DFT results

[r²SCAN] YbNi2H6 [P6/mmm, hexagonal]: atomic volume = 7.5 Å³ per atom
[PBE] UPd2Pb [Fm-3m, cubic]: formation energy per atom = -0.25 eV/atom
[r2SCAN+rVV10] BaSr2TiS5 [I4/mcm, tetragonal]: net magnetic moment μ = 0.00 μB/atom
[r2SCAN+D4] 4H-cadmium diiodide: atomic volume = 36.6 Å³ per atom [experiment: CdI2 (P3m1): volume 35.45 Å³/atom (diffraction)]
[r²SCAN] KNi4Be2As2 [P4/mmm, tetragonal]: net magnetic moment μ = 0.00 μB/atom
[r²SCAN] Na8Pd9Pb3 [Cmm2]: net magnetic moment μ = 0.00 μB/atom
[PBE] Fe3F10 [P-1, triclinic]: site magnetic moment (max.) = 3.81 Bohr magnetons, saturation magnetization = 0.25 T, energetic preference for ferromagnetism over the lowest-lying alternative ordering = -179 meV per magnetic atom
[r2SCAN+rVV10] zirconium(IV) fluoride (ZrF4) [I4/mmm, tetragonal]: net magnetic moment μ = 0.00 μB/atom
[a study of an altermagnet's splitting in HSE06 (with r2SCAN's k-mesh correction)] lithium osmate (LiOsO3) [Pnma, orthorhombic]: average altermagnetic spin splitting (HSE06) = 0.056 eV
[r2SCAN+rVV10] monoclinic lithium metavanadate [C2/c, monoclinic]: density = 3.10 g/cm3, energy relative to competing phases = 3 meV/atom, cohesive energy Ec = 5.57 eV/atom [experiment: density 3.0005 g/cm³ (monoclinic)]
[r2SCAN+rVV10] CaTl2As2 [R-3m, rhombohedral]: net magnetic moment μ = 0.00 μB/atom
[r²SCAN] Fe6NiAu [I4/mmm, tetragonal]: formation energy per atom = 0.08 eV/atom
[PBE] Pb2O(TeO3) [C2/m, monoclinic]: formation energy per atom = -1.06 eV/atom
[r2SCAN+rVV10] SbO2F [C2/m, monoclinic]: K0 = 75 GPa
[r²SCAN] pyrite-type CdSe2: density = 6.03 g/cm3, energy relative to competing phases = 44 meV/atom, cohesive energy Ec = 2.51 eV/atom
[r²SCAN] GdLuCu2Ge2 [P3m1, trigonal]: atomic volume = 18.5 Å³ per atom
[r²SCAN] RbNa3SnO3 [R-3, rhombohedral]: formation energy per atom = -1.51 eV/atom
[PBE] tungsten dinitride (WN2) [P-3m1, trigonal]: formation energy per atom = 0.14 eV/atom
[r2SCAN0] Li2CaMgF6 [R3, rhombohedral]: atomic volume = 10.8 Å³ per atom
[r²SCAN] AgSnF8 [C2/m, monoclinic]: net magnetic moment μ = 0.00 μB/atom
[r²SCAN] TcO(SO4)·H2O [P-1]: atomic volume = 11.5 Å³ per atom
[r²SCAN] TlBa4Cu3O8 [P4/mnc, tetragonal]: net magnetic moment μ = 0.00 μB/atom
[r²SCAN] NaMgAlF6 [R3, rhombohedral]: net magnetic moment μ = 0.00 μB/atom
[r2SCAN+rVV10] NaAl3Sb2Se2 [P-4m2]: atomic volume = 28.1 Å³ per atom
[r²SCAN] NiCuAl3 [P3m1, trigonal]: net magnetic moment μ = 0.00 μB/atom
[r²SCAN] TiVMn [P4mm, tetragonal]: atomic volume = 14.7 Å³ per atom
[r²SCAN] hexagonal delafossite YCuO2: K0 = 128 GPa
[r²SCAN] TlPbBr2Cl [Cmcm, orthorhombic]: r2SCAN electronic dielectric constant = 4.71
[a learned potential, on a structure that the potential relaxed and DFT didn't] SmMgNS [P-3m1, trigonal]: mean atomic volume of the structure optimised with a machine-learned potential and not with DFT = 18.69 Å³ per atom, MLFF formation energy E_form of the MLFF-optimised structure without DFT re-optimisation = -1.265 eV/atom, MLIP energy above competing phases (MLIP-relaxed structure, no DFT relaxation) = 437 meV/atom
[PBE] Ni9P8 [Fm-3m, cubic]: atomic volume = 14.3 Å³ per atom
[PBE] PrNi4Ge [Cmmm, orthorhombic]: K0 = 136 GPa
[PBE] Ta6AlGe [C2, monoclinic]: formation energy per atom = -0.17 eV/atom